Simulation summary

tetragonal Co$_3$TlAl$_2$ in P4/mmm, tetragonal | DFT (r2SCAN) | volume: 12.8 Å³ per atom
orthorhombic MoCoRh$_5$In in Pmmm, orthorhombic | DFT (r2SCAN) | volume: 14.3 Å³ per atom
triclinic Ba$_2$CaB$_2$Se$_4$S$_2$ in P$\bar{1}$, triclinic | SevenNet-0+D3(BJ) (machine-learned potential) | volume: 25.9 Å³ per atom
trigonal Y$_3$Sb$_2$Te in P$\bar{3}$m1, trigonal | HSE12 | volume: 29.4 Å³ per atom
AgBO2 in C2/c | r2SCAN+rVV10 | volume: 12.0 Å³ per atom
tetragonal ordered Mg$_{0.5}$Zn$_{0.5}$O in P4/nmm, tetragonal, ε_[100] = -1.5%, uniaxial | rigid-ion Morse (force field) | volume: 9.2 Å³ per atom
GaAlSb2 in P2/m | DFT (r2SCAN) | volume: 29.6 Å³ per atom
tetragonal NiHfN$_2$ in I4$_1$/amd, tetragonal | PET-OMat-S (machine-learned potential) (remark: not the ground state) | volume: 10.6 Å³ per atom
hexagonal Cs$_3$BO$_3$ in P6$_3$/m, hexagonal | DFT (r2SCAN) | volume: 29.7 Å³ per atom
orthorhombic ordered Sn$_{0.2}$Ge$_{0.8}$ in Imma, orthorhombic, biaxially strained by +2.4% in the (100) plane | DFT (r2SCAN) | volume: 26.1 Å³ per atom
rhombohedral BeMg$_2$Zn$_2$Te$_5$ in R3m, rhombohedral, ε_[1$\bar{1}$00] = -2.4%, uniaxial | DFT-PBEsol | volume: 28.4 Å³ per atom
TlNaAg2Se2 in P-3m1 | DFT-PBEsol | volume: 23.4 Å³ per atom
perovskite KZnF3 in Pm-3m, +3% biaxial strain in the (001) plane | DFT (r2SCAN) | volume: 13.8 Å³ per atom [expt.: unstrained KZnF3 (Pm-3m): volume 13.29 Å³/atom (diffraction)]
cubic LiMoOsAl in F$\bar{4}$3m, cubic, biaxially strained by -2.4% in the (001) plane | r2SCAN+SOC | volume: 13.5 Å³ per atom
tetragonal ordered Mg$_{0.5}$Cd$_{0.5}$S in P$\bar{4}$m2, tetragonal | MACE-MPA-0 (machine-learned potential) | volume: 24.7 Å³ per atom
NbMoN in P4/nmm, -2% biaxial strain in the (001) plane | BLYP | volume: 12.8 Å³ per atom
trigonal WSnS$_2$Se$_2$ in P$\bar{3}$m1, trigonal | rVV10 | volume: 22.5 Å³ per atom
rhombohedral BeZnSTe in R3m, rhombohedral, ε_[0001] = +1.6%, uniaxial | mBEEF | volume: 21.4 Å³ per atom
α-KHF$_2$ | r2SCAN+D3(BJ) | volume: 13.0 Å³ per atom [expt.: volume 13.68 Å³/atom (diffraction)]
tetragonal Ir$_2$CoAl$_3$ in P4/mmm, tetragonal | PET-OMat-S (machine-learned potential) | volume: 13.0 Å³ per atom
tetragonal CuAlSnS$_4$ in I$\bar{4}$, tetragonal | DFT-PBEsol | volume: 21.2 Å³ per atom
VMnSi2 in F-43m | MACE-MPA-0 (machine-learned potential) | volume: 11.7 Å³ per atom
Pb2ZnO3 in Immm | hybrid DFT (HSE06) | volume: 15.6 Å³ per atom
La3CuGa2 in P4/mmm | hybrid DFT (HSE06) | volume: 26.3 Å³ per atom